DFT results

r2SCAN+U run on Na2Ni2PtO6 (C2/m) finished: computed direct gap E_g^dir = 0.67 eV, computed band gap with SOC = 0.54 eV
HSE06 run on Ag8Se2S (Cm) finished: computed direct gap E_g^dir = 0.67 eV, computed band gap with SOC = 0.45 eV
HSE06 run on Cu3O2(PO4) (Cmc21) finished: computed direct gap E_g^dir = 2.66 eV
HSE06 run on C13H9BrN2 (P-1) finished: computed direct gap E_g^dir = 2.31 eV, computed band gap with SOC = 2.31 eV
HSE06 run on K2HfTe3O12 (R-3m) finished: computed direct gap E_g^dir = 3.94 eV, computed band gap with SOC = 3.48 eV, computed direct gap E_g,dir with spin-orbit coupling included = 3.94 eV
HSE06 run on In2HfO5 (Pnma) finished: computed direct gap E_g^dir = 3.17 eV, computed band gap with SOC = 3.12 eV, computed direct gap E_g,dir with spin-orbit coupling included = 3.16 eV
HSE06 run on BaBiF7 (Pa-3) finished: computed direct gap E_g^dir = 4.27 eV, computed band gap with SOC = 4.31 eV, computed direct gap E_g,dir with spin-orbit coupling included = 4.31 eV
r2SCAN+rVV10 run on C8H12Cl6N4O2Re (P21/c) finished: computed direct gap E_g^dir = 1.33 eV, computed band gap with SOC = 1.20 eV
HSE06 run on BaCuHg2F8 (P-1) finished: computed direct gap E_g^dir = 3.79 eV, computed band gap with SOC = 3.71 eV
r2SCAN+U run on Cu2AsPO7 (Cm) finished: computed direct gap E_g^dir = 2.52 eV
HSE06 run on C18H16N2S4 (P21/c) finished: computed direct gap E_g^dir = 4.16 eV, computed band gap with SOC = 4.11 eV
HSE06 run on RbTlMoS4 (Cmcm) finished: computed direct gap E_g^dir = 1.44 eV, computed band gap with SOC = 1.27 eV, computed direct gap E_g,dir with spin-orbit coupling included = 1.41 eV
HSE06 run on BaSe3 (P2_12_12) finished: computed direct gap E_g^dir = 1.32 eV, computed band gap with SOC = 1.16 eV [lab value: BaSe3 (P-421m): smallest direct gap = 1.7 eV (powder, optical absorption edge), band gap = 1.6 eV (powder, optical absorption edge)]
HSE06 run on Be2(AsO4)(OH)·2H2O (P21/c) finished: computed direct gap E_g^dir = 6.81 eV, computed band gap with SOC = 6.75 eV
r2SCAN run on K2Zn3F8 (C2/m) finished: computed direct gap E_g^dir = 5.17 eV
HSE06 run on Ba6AsP3 (R3) finished: computed direct gap E_g^dir = 1.53 eV, computed band gap with SOC = 1.42 eV